Simulation summary

Q: What does rSCAN give for ordered BeSe0.5Te0.5 (space group I-42d, tetragonal)?
A: The formation energy per atom is -0.7 eV per atom.

Q: What does PBEsol give for Nb substituting for Mo in ZrMoZn4 (space group F-43m) (1 in 4)?
A: The substitution energy is -0.2 eV.

Q: What does PBEsol+DMFT give for a gold atom occupying a nickel lattice site (site 4 of 4) in MnFe2Ni3 (space group P4/mmm, tetragonal) (16.7% Au-doped)?
A: The largest long-lived d-shell local moment in the paramagnetic state is 3.381 μB and the maximum instantaneous local moment of a d shell is 3.566 μB.

Task: estimate the HSE06 result for the CsSnSb (11-20) surface (space group P6_3mc, hexagonal) (9.0 Å thin film).
Answer: ionisation energy 3.5 eV

Task: estimate the optB88-vdW result for a lutetium atom occupying a lanthanum lattice site in 3R-LaCuO2 (1 out of 8) (remark: doubtful: it includes the strain energy of another functional's geometry).
Answer: substitution energy 0.2 eV

Q: What does HSE06 give for a nitrogen atom occupying an oxygen lattice site (site 2 of 4) in Na2BSO4F3 (space group P-1, triclinic) (12.5% N-doped)?
A: The a is 6.717 angstrom, the cell parameter along the b axis is 6.667 angstrom, the length of lattice vector c is 6.733 angstrom, the mean dopant–nearest-neighbour distance is 1.537 angstrom and the relative change in mean atomic volume is 1.150 %.

Q: What does HSE06 give for a calcium atom occupying a titanium lattice site in ordered Zr0.5Ti0.5Te2 (space group P2/m, monoclinic) (1 out of 4) (remark: doubtful: it includes the strain energy of another functional's geometry)?
A: The substitution energy is 0.0 eV.

Task: estimate the r2SCAN result for a neutral Ga-on-P antisite (site 3 of 8) in Ga3AlP4 (space group P3m1) (48-atom cell, from the pure elements).
Answer: E_f 2.8 eV

Q: What does HSEsol give for the TiWN2 (11-20) surface (space group P3m1, trigonal) (4.6 Å thin film) (remark: doubtful)?
A: The theoretical smallest valence-to-conduction band gap at the same k-point is 0.308 eV.

Task: estimate the PBEsol result for FeCoNi3 (space group Cmcm, orthorhombic) (remark: without LO-TO splitting).
Answer: highest optical phonon frequency at Γ 289 cm-1

Q: What does r2SCAN give for BaCoRhGe2 (space group I-4m2, tetragonal)?
A: The theoretical bandgap is 0.0 eV.

Q: What does LDA give for a sheet of Zr2Sn3S7Se3 (space group Cm) (2 layers)?
A: The cleavage energy E_cl is 0.2 J/m^2.

Task: estimate the r²SCAN+D3(BJ) result for neutral yttrium on the zinc site in Y3Zn2Ga (space group P4/mmm, tetragonal) (pure-element reservoirs, 24-atom supercell).
Answer: E_f 2.3 eV

Q: What does PBEsol give for Zn2Cu3NiSe8 (space group Imm2, orthorhombic)?
A: The formation energy per atom is -0.1 eV per atom.

Q: What does PBEsol give for a scandium atom occupying an ytterbium lattice site (20-fold site) in YbCuAl2 (space group C2/m, monoclinic) (1 out of 9) (remark: doubtful: two programs disagree under PBEsol)?
A: The mean density of states in a window of roughly ±0.4 eV centred on E_F is 2.303 states/eV per atom.

Task: estimate the rMS-RPBEl result for a slab cut parallel to the (110) plane of Mg2Rh (slab thickness of about 11 Å).
Answer: mean density of states in a window of roughly ±0.2 eV centred on E_F 0.448 states/eV per atom

Q: What does TM give for the (010) surface of Cr2Ag2SbS6 (space group C2/m) (10.7 Å film)?
A: The net magnetization is 0.5 μ_B/atom.

Q: What does r2SCAN give for the (010) surface of Ca2GaSi (space group Amm2) (6.6 Å film)?
A: The mean density of states in a window of roughly ±0.2 eV centred on E_F is 0.535 states/eV per atom.

Q: What does HSE06 give for ordered MgGe0.5Si0.5As2 (space group I-4, tetragonal)?
A: The harmonic mean of the directional hole effective masses is 0.247 m_e.

Task: estimate the r2SCAN result for the (0001) surface of Mg2RuSn (space group P63/mmc) (8.6 Å film).
Answer: work function φ 3.2 eV

Q: What does r²SCAN+rVV10 give for a nickel atom occupying a magnesium lattice site in anti-bixbyite magnesium nitride (1 out of 24)?
A: The substitution energy is 2.6 eV.

Q: What does PBEsol give for a neutral cadmium vacancy (site 2 of 7) in ordered Cd0.875Hg0.125S0.5Se0.5 (space group P1, triclinic) (pure-element reservoirs, 32-atom supercell)?
A: The E_f is 3.6 eV.

Q: What does r2SCAN give for a neutral La interstitial in La6IrP2Se3 (space group P-1) (36-atom cell)?
A: The mean density of states in a window of roughly ±0.4 eV centred on E_F is 0.504 states/eV per atom.

Task: estimate the HSEsol result for Sr2Ni3RuGe4 (space group C222, orthorhombic) (remark: doubtful: the cell and its end members may not have kept one structure).
Answer: mixing enthalpy with respect to I4/mmm SrRu2Ge2 and I4/mmm SrNi2Ge2 -8.524 meV atom⁻¹

Q: What does HSE06 give for Yb5Sn3 (space group I4/mcm, tetragonal)?
A: The mean density of states in a window of roughly ±0.4 eV centred on E_F is 0.618 states/eV per atom.

Task: estimate the LDA (VWN) result for Mg4Zn4S3O2SeTe2 (space group Pmm2, orthorhombic).
Answer: mean density of states in a window of roughly ±0.4 eV centred on E_F 0.085 states/eV per atom

Task: estimate the PBEsol result for a neutral interstitial copper atom in BeZn3S4 (space group P-43m, cubic) (simulation box of 32 atoms).
Answer: theoretical largest energy gap near the Fermi level 2.362 eV and theoretical E_gap (HOMO-LUMO) 0.000 eV

Q: What does r2SCAN give for BaNiF4 (barium nickel fluoride) (space group Cmc2_1, orthorhombic)?
A: The average volume per atom is 14 A^3/atom.
Experimentally, BaNiF4 (Cmc21) has a volume of 14.59 Å³/atom (296 K, diffraction).

Task: estimate the r²SCAN-L result for NbV5C4 (space group P4/m, tetragonal).
Answer: mean density of states in a window of roughly ±0.4 eV centred on E_F 0.554 states/eV per atom and mixing enthalpy with respect to P4/mbm Nb3C2 and P4/mbm V3C2 92.08 meV atom⁻¹

Task: estimate the PET-OMAD-S (machine-learned potential) result for the BaRu2BP (100) surface (space group I4mm, tetragonal) (4.0 Å thin film).
Answer: specific surface energy 1.7 J/m^2

Q: What does HISS give for the (101) surface of Fe4Rh5Cu (space group P4/mmm) (5.8 Å film) (remark: doubtful: it includes the strain energy of another functional's geometry)?
A: The specific surface energy is 2.4 J/m^2.

Task: estimate the r2SCAN result for Cu substituting for Rh in Mg6Rh2Pt (space group P-3m1) (1 in 8).
Answer: mean density of states in a window of roughly ±0.4 eV centred on E_F 0.344 states/eV per atom